DFT results

Formula	Space group	System	Theory	Remark	Result	measured
monoclinic TiSe<sub>2</sub>I<sub>2</sub>	C2/m	-	PET-OMat-S+D3(BJ) (machine-learned potential)	without LO-TO splitting	highest zone-center phonon 326 cm-1	-
cubic ZnTe	F-43m	under biaxial strain of +2.25% in the (111) plane	MS2	-	volume 28.7 Å³/atom	unstrained ZnTe (F-43m): volume = 28.22 Å³/atom (diffraction)